Simulation summary

Crystal	Symmetry	System	Theory	Result	lab value
Mg5S3SeTe	Imm2	+2.25% shear strain between [100] and [010]	MS0	calculated min. direct gap 2.740 eV	-
Ba3S2Te	P-3m1	-	hybrid DFT (HSE06)	calculated min. direct gap 2.694 eV	-
Cs2LiAlCl6	#225	on the lattice of Cs2LiScCl6	hybrid DFT (HSE06)	calculated min. direct gap 5.248 eV	-
In3VO4	#44	-	DFT-PBEsol	calculated min. direct gap 1.098 eV	-
CsKSe	#129	on the lattice of CsKS	DFT (r2SCAN)	calculated min. direct gap 2.910 eV	-
Li4CaP2	#166	-	GAM	calculated min. direct gap 1.895 eV	-
Ba2Sr2AsSbCl2	#10	-	hybrid DFT (HSE06)	calculated min. direct gap 1.548 eV	-
Ca2SF2	#164	+1.5% shear strain between [0001] and [1-100]	HSEsol	calculated min. direct gap 4.670 eV; strain energy per atom 0.620 meV atom⁻¹; shear component of the stress tensor 0.785 GPa	-
Cd4Mg3Se2Te5	#160	-	hybrid DFT (HSE06)	calculated min. direct gap 1.477 eV; mh* (harmonic average over directions) 0.373 m_e	-
rock-salt zinc oxide	-	+0.5% uniaxial strain along [001]	TPSS	calculated min. direct gap 2.121 eV	unstrained ZnO (wurtzite, P63mc): band gap = 3.2 eV
Li2LuBiTe4	#10	-	TPSSh	calculated min. direct gap 1.989 eV	-
MgHg2Zn3S6	#156	at 1 GPa	GW (G0W0 from HSE06)	calculated min. direct gap 2.197 eV	-
β-oxalic acid	-	at 4 GPa	TASK	calculated min. direct gap 4.129 eV	-
Mg4ZnCdSe6	#12	-	hybrid DFT (HSE06)	calculated min. direct gap 1.682 eV; mh* (harmonic average over directions) 0.694 m_e; GH 36.95 GPa; VRH-averaged elastic modulus E 93.88 GPa; Poisson's ratio νH in the Hill approximation 0.270; polycrystalline longitudinal sound velocity 4.836 km/s	-
MgZnO2	#123	-	DD-r2SCANH	calculated min. direct gap 5.766 eV	MgZnO2 (alloy, P63mc): band gap = 4.5 eV (film)
K2Ba2BiSb	#115	-1.5% biaxial strain in the (100) plane	DSH	calculated min. direct gap 1.909 eV	-
CaBi2O6	#162	-	RS-DDH	calculated min. direct gap 3.168 eV	-
scheelite-type barium molybdate	#88	+1.6% uniaxial strain along [100]	mBJ	calculated min. direct gap 4.719 eV	unstrained BaMoO4 (I41/a): band gap = 4.43 eV (Urbach fit of absorption edge)
Ag3AuTe2	#155	-	DFT-PBEsol	calculated min. direct gap 0.937 eV	Ag3AuTe2 (cubic petzite, I4132): band gap = 0.58 eV (powder, 300 K, UV-Vis-NIR diffuse reflectance)
BeOsSi	#107	-	N12	calculated min. direct gap 1.501 eV	-
InGaSTe	#6	+2% biaxial strain in the (001) plane, other dimensions held	TASK	calculated min. direct gap 1.945 eV	-
MgPb3SnS5	#160	-	B3LYP	calculated min. direct gap 1.463 eV	-
InAl3P4	#115	at 0.5 GPa	hybrid DFT (HSE06)	calculated min. direct gap 2.276 eV	-
chalcopyrite zinc germanium arsenide	#122	-	PBE0	calculated min. direct gap 1.623 eV	band gap = 1.15 eV